First-principles data

MgGeO3 (P21/m)
functional: r2SCAN+D3(BJ)
harmonic average of the effective mass of holes over crystal directions: 3.563 m_e

GaAl5P3As3 (Pm), neutral P antisite on the As site (site 2 of 3), relative to the pure elements, supercell of 24 atoms
functional: SevenNet-l3i5 (machine-learned potential)
formation energy: -0.30 eV

Pb2HgF6 (Immm)
functional: hybrid DFT (HSE06)
calculated minimum direct band gap: 4.444 eV

RhPd8 (I4/mmm)
functional: PET-OMat-S (machine-learned potential)
c44: 73.36 GPa
highest Γ-point phonon frequency of the simulation cell: 186.2 1/cm
Poisson's ratio ν_H in the Hill approximation: 0.361
polycrystalline longitudinal sound velocity: 4.396 km s⁻¹
transverse acoustic velocity v_T in polycrystalline form: 2.051 km s⁻¹
θ_D from elastic constants: 277.7 K

CdZn2Te3 (Cmc21), (100) surface, 13.1 Å film
functional: DFT (LDA)
EA: 4.03 eV

M'-YTaO4, In incorporated on the Ta sublattice, substituted fraction x = 1/4
functional: revPBE0
calculated widest band gap in the vicinity of the Fermi level: 3.665 eV
calculated electronic gap between occupied and empty levels: 2.695 eV
net magnetic moment of the simulation cell (spin only): 2 μ_B
largest single-site spin moment (m_max): 0.677 μ_B
measured: undoped YTaO4 (P2/c): band gap 5.1 eV (powder, absorption edge and luminescence excitation)

Ta4Ru5Zn (P4/mmm), (110) face, 8.9 Å thick layer
functional: hybrid DFT (HSE06)
calculated band-gap energy: 0.00 eV

Fe4PtNi (Pmmm), (110) face, 4.2 Å thick layer
functional: HSE12s
remark: doubtful
electron work function: 4.37 eV